* NiSnF4 [C2/c]: HSE06 hybrid DFT maximum atomic magnetic moment μ_max 1.76 μB, μ_0M_s 0.00 T, energy by which FM order is favored over the best competing order -14 meV per magnetic atom
* NiTeO3 [Pnma]: r²SCAN+U+rVV10 maximum atomic magnetic moment μ_max 1.69 μB, μ_0M_s 0.00 T, energy by which FM order is favored over the best competing order -26 meV per magnetic atom; vs experimental value: ordered moment 1.88 μB (for Ni, along b, 2.5 K, neutron powder diffraction)
* Cu18Sc17VO36 [#164]: r²SCANh (remark: the magnetic order is undecided) maximum atomic magnetic moment μ_max 1.56 μB, μ_0M_s 0.03 T
* Sr2IrO5 [#62]: r²SCAN+rVV10 maximum atomic magnetic moment μ_max 1.02 μB, μ_0M_s 0.00 T, energy by which FM order is favored over the best competing order -56 meV per magnetic atom
* Co12Ga3Ge [#166]: r2SCAN meta-GGA maximum atomic magnetic moment μ_max 2.16 μB, μ_0M_s 1.25 T, absolute DOS spin polarization at E_F 60 %, energy by which FM order is favored over the best competing order 41 meV per magnetic atom
* TiMnGe [P-62m]: r2SCAN meta-GGA maximum atomic magnetic moment μ_max 3.38 μB, μ_0M_s 0.66 T, absolute DOS spin polarization at E_F 22 %, energy by which FM order is favored over the best competing order 118 meV per magnetic atom
* Cu16Ga15OsSe24S8 [P1]: r2SCAN meta-GGA maximum atomic magnetic moment μ_max 0.39 μB, μ_0M_s 0.00 T, energy by which FM order is favored over the best competing order -4 meV per magnetic atom
* UNiCuSi2 [#119]: r2SCAN meta-GGA maximum atomic magnetic moment μ_max 2.19 μB, μ_0M_s 0.00 T, absolute DOS spin polarization at E_F 0.00 %, energy by which FM order is favored over the best competing order -38 meV per magnetic atom
* Ni2GeO4 [Fd-3m]: HSE06 hybrid DFT maximum atomic magnetic moment μ_max 1.71 μB, μ_0M_s 0.00 T, energy by which FM order is favored over the best competing order -2 meV per magnetic atom; vs experimental value: ordered moment 2.2 μB (cubic, for Ni, 4.2 K)
* LaY3Mn4Si4 [#99]: r2SCAN meta-GGA maximum atomic magnetic moment μ_max 3.61 μB, μ_0M_s 0.00 T, absolute DOS spin polarization at E_F 0.00 %, energy by which FM order is favored over the best competing order -188 meV per magnetic atom
* K2FeF5 [#12]: r²SCAN+U maximum atomic magnetic moment μ_max 4.03 μB, μ_0M_s 0.00 T, energy by which FM order is favored over the best competing order -39 meV per magnetic atom; vs experimental value: K2FeF5 (Pna21): ordered moment 3 μB (for Fe, neutron diffraction)
* Y2Bi [#139]: r2SCAN meta-GGA maximum atomic magnetic moment μ_max 0.45 μB, μ_0M_s 0.16 T, absolute DOS spin polarization at E_F 8 %, energy by which FM order is favored over the best competing order 11 meV per magnetic atom
* Mg7NbBe8Si16P32 [#82]: r2SCAN meta-GGA (remark: the magnetic order is undecided) maximum atomic magnetic moment μ_max 0.58 μB, μ_0M_s 0.01 T, energy by which FM order is favored over the best competing order 0.0 meV per magnetic atom
* Au2SnF8 [#12]: r2SCAN meta-GGA maximum atomic magnetic moment μ_max 0.51 μB, μ_0M_s 0.00 T, energy by which FM order is favored over the best competing order -58 meV per magnetic atom
* GdZnGe [P63/mmc]: r²SCAN+rVV10 maximum atomic magnetic moment μ_max 7.11 μB, μ_0M_s 0.00 T, absolute DOS spin polarization at E_F 0.00 %, energy by which FM order is favored over the best competing order -9 meV per magnetic atom
* CoIr3 [#221]: r2SCAN meta-GGA maximum atomic magnetic moment μ_max 2.04 μB, μ_0M_s 0.00 T, absolute DOS spin polarization at E_F 0.00 %, energy by which FM order is favored over the best competing order -56 meV per magnetic atom